First-principles data

Within DFT-r2SCAN, melilite-type Sr<sub>2</sub>CuSi<sub>2</sub>O<sub>7</sub> is found to have a volume of 13.9 Å³/atom.
Within DFT-PBEsol, monoclinic Ni<sub>3</sub>Si<sub>4</sub> (C2/m) is found to have a volume of 12.7 Å³/atom.
monoclinic Zn<sub>2</sub>HfO<sub>4</sub> (C2/m) was studied in MACE-MPA-0 (machine-learned potential), where its volume equals 13.2 Å³/atom.
Within DFT-PBEsol, tetragonal NaMgSb (P4/nmm) is found to have a volume of 27.0 Å³/atom. When it is measured, the volume is 27.57 Å³/atom (diffraction).
monoclinic Mg<sub>2</sub>CdSe<sub>3</sub> (C2/m) was studied in DFT-HSE06, where its volume equals 21.3 Å³/atom.
Cu3Ga (Pmmn) was studied in PET-OMAD-S (machine-learned potential), where its volume equals 12.0 Å³/atom.
monoclinic Ta<sub>2</sub>Nb<sub>2</sub>SeS<sub>11</sub> (Pm) was studied in rev-vdW-DF2, where its volume equals 18.8 Å³/atom.
Within DFT-PBEsol, rhombohedral InGa<sub>3</sub>N<sub>2</sub>As<sub>2</sub> (R3m) is found to have a volume of 17.7 Å³/atom.
trigonal Fe<sub>4</sub>Co (P-3m1) was studied in MACE-MPA-0 (machine-learned potential), where its volume equals 11.6 Å³/atom.
kesterite copper zinc germanium selenide was studied in DFT-r2SCAN, where its volume equals 21.8 Å³/atom. As measured, Cu2ZnGeSe4 (I-42m) has a volume of 21.73 Å³/atom (diffraction).
orthorhombic ScCoRhSn (Pmmm) was studied in DFT-r2SCAN, where its volume equals 15.9 Å³/atom.
tetragonal HfTiMo<sub>2</sub>W<sub>2</sub>O<sub>18</sub> (I4mm) was studied in DFT-HSE06 (remark: doubtful: the cells may be in different spin or electronic states, so their differences needn't come from the stated change), where its volume equals 14.5 Å³/atom.